Formula	Symmetry	Functional	Remark	Result	measured
cesium silver bismuth bromide double perovskite	-	r2SCAN+rVV10	without LO-TO splitting	highest zone-center phonon 182 cm-1	highest zone-centre phonon 177.3 cm⁻¹ (single crystal, multi-wavelength Raman spectroscopy)
V2CAs MAX phase	-	r²SCAN	-	Debye temperature 638 K	Debye temperature 444 K (211 MAX phase, calorimetric)
orthorhombic beryllium silicon nitride	Pna21, No. 33	r2SCAN0	-	elastic constant C33 567 GPa; elastic constant C44 176 GPa; elastic constant C66 204 GPa	-
rutile-type ruthenium(IV) oxide	-	PBE	without LO-TO splitting	highest zone-center phonon 678 cm-1	highest zone-centre phonon 716 cm⁻¹ (rutile, single crystal, B2g, highest of Raman-active modes only, Raman scattering)
tetragonal Ba4 Ga5 Li1 Se12	P-421c, No. 114	r2SCANh	-	formation energy -1.49 eV/atom	-
L21 Pd2MnSn	-	r²SCAN	-	volume 16.4 Å³/atom	volume 16.25 Å³/atom (diffraction)
rock-salt CsF	Fm-3m	r2SCAN0	-	lattice constant a 5.985 Å	a = 6.014 Å (NaCl structure, 298 K)
α-quartz germania	-	MS2	-	formation energy -1.71 eV/atom	formation enthalpy -550 kJ/mol (298 K, thermochemical tables)
half-Heusler LaPdBi	-	LAK	-	volume 29.6 Å³/atom	-
tetragonal WSi2	I4/mmm	r2SCAN+rVV10	-	bulk modulus 238 GPa	bulk modulus 222 GPa
monoclinic lanthanum phosphate	-	r2SCAN+rVV10	-	bulk modulus 122 GPa	bulk modulus 117 GPa (polycrystal)
hematite (iron(III) oxide)	-	PBE	-	formation energy -1.28 eV/atom	formation enthalpy -824.2 kJ/mol (haematite, 298.15 K)